We ran r2SCAN+SOC on a N(O) center (next to 5 Ba and 1 La) in Ba4LaO5 [I4, tetragonal] (1 out of 15) and found that its density of states within about 0.4 eV of the Fermi energy is 0.182 states/eV per atom.
We ran GGA-PBEsol on YScIr6B [F-43m, cubic] and found that its density of states within about 0.4 eV of the Fermi energy is 0.493 states/eV per atom, its modulus of rigidity (Hill average) is 135.6 GPa, its Hill-averaged Young's modulus is 346.3 GPa, its highest phonon frequency at q = 0 for the cell used in the calculation is 652.8 cm-1, its ΔE_mix vs. Fm-3m Sc2Ir6B and Fm-3m Y2Ir6B is 11.34 meV per atom and its VRH Poisson's ratio is 0.277.
When an Al(Ni) center in TaNi4Cu [F-43m, cubic] (1 out of 16) is calculated with r²SCAN, the density of states within about 0.4 eV of the Fermi energy is 0.670 states/eV per atom.
When Sc3RhGa3Si2 [P31m, trigonal] is calculated with SOGGA, the density of states within about 0.4 eV of the Fermi energy is 0.343 states/eV per atom.
We ran TM on a neutral Ga(i) center in Mg6InGa5 [C2/m, monoclinic] (supercell of 24 atoms) and found that its density of states within about 0.4 eV of the Fermi energy is 0.357 states/eV per atom.
When a neutral Vac(Se) center (6-fold site) in Sb3Se4 [R-3m, rhombohedral] (supercell of 49 atoms) is calculated with TM, the density of states within about 0.4 eV of the Fermi energy is 0.250 states/eV per atom.
We ran HSE on Pd substituting for Ru in Ru2B3 [P63/mmc] (25% Pd) and found that its density of states within about 0.4 eV of the Fermi energy is 0.207 states/eV per atom.
When I substituting for Te (site 2 of 3) in HfZrSeTe3 [Cm] (1 in 18) is calculated with HSEsol, the density of states within about 0.4 eV of the Fermi energy is 0.217 states/eV per atom.
We ran r²SCAN on a neutral Mo(i) center in Mo6SnSe8 [R-3, rhombohedral] (supercell of 30 atoms) (remark: doubtful: the average over energy may be far from the value at the Fermi level itself, and can even change the other way) and found that its density of states within about 0.4 eV of the Fermi energy is 0.297 states/eV per atom.
When a neutral Vac(Sn) center (site 3 of 3) in Ni2InSn [Pmm2, orthorhombic] (supercell of 24 atoms) is calculated with DFT-LDA, the density of states within about 0.4 eV of the Fermi energy is 0.568 states/eV per atom.
We ran GGA-PBEsol on Y4Pd12PS15 [R32, rhombohedral] and found that its density of states within about 0.4 eV of the Fermi energy is 0.278 states/eV per atom.
When Zr5Ag [P4/mmm, tetragonal] is calculated with mBEEF, the density of states within about 0.4 eV of the Fermi energy is 1.061 states/eV per atom.
When Mg7In [C2/m, monoclinic] is calculated with HSE, the density of states within about 0.4 eV of the Fermi energy is 0.360 states/eV per atom.
When a W(Sc) center in ScS [P6_3/mmc, hexagonal] (1 out of 16) is calculated with GGA-PBEsol, the density of states within about 0.4 eV of the Fermi energy is 0.458 states/eV per atom.
We ran HSE on a Pb(Rh) center in Ca2Rh [Fm-3m, cubic] (1 out of 16) and found that its density of states within about 0.4 eV of the Fermi energy is 0.451 states/eV per atom.
We ran r²SCAN on an Y(Nb) center in CuAu-type NbIr (1 out of 16) and found that its density of states within about 0.4 eV of the Fermi energy is 0.788 states/eV per atom.
When a neutral B interstitial in Ag7Cu2 [C2/m] (36-atom cell) is calculated with DFT-LDA, the density of states within about 0.4 eV of the Fermi energy is 0.268 states/eV per atom.
We ran OFR2 on Sr7Ag3 [P6_3mc, hexagonal] and found that its density of states within about 0.4 eV of the Fermi energy is 0.907 states/eV per atom.
We ran r²SCAN on a neutral Vac(Au) center in Ti3AuN [Pm-3m, cubic] (supercell of 35 atoms) and found that its density of states within about 0.4 eV of the Fermi energy is 0.778 states/eV per atom, its spin polarisation near the Fermi level is 23.39 %, its net μ_spin per cell is 6.407 μB and its highest spin magnetic moment among all atomic sites is 0.283 μB.
When a neutral Y(Sn) center in Y6CoSn2 [P31m, trigonal] (supercell of 27 atoms) is calculated with OFR2, the density of states within about 0.4 eV of the Fermi energy is 1.101 states/eV per atom.
When substitutional vanadium on the Mo site in MoPt2Si3 [Pmc2_1, orthorhombic] (1 out of 4) is calculated with vdW-DF-cx, the density of states within about 0.4 eV of the Fermi energy is 0.216 states/eV per atom.
We ran r2SCAN+rVV10 on Pb substituting for In in CrPt6In [P4/mmm] (1 in 4) and found that its density of states within about 0.4 eV of the Fermi energy is 0.891 states/eV per atom, its spin polarisation near the Fermi level is 39.20 %, its net μ_spin per cell is 12.19 μB and its highest spin magnetic moment among all atomic sites is 3.147 μB.
We ran r2SCAN+rVV10 on CsCl-type FeAl and found that its density of states within about 0.4 eV of the Fermi energy is 1.030 states/eV per atom, its spin polarisation near the Fermi level is -78.85 % and its highest spin magnetic moment among all atomic sites is 0.863 μB. Experiment gives it an ordered moment of 0 μB (for Fe).
When Zn substituting for Ni in YNiIn2 [Cmcm] (1 in 8) is calculated with r²SCAN, the density of states within about 0.4 eV of the Fermi energy is 0.382 states/eV per atom.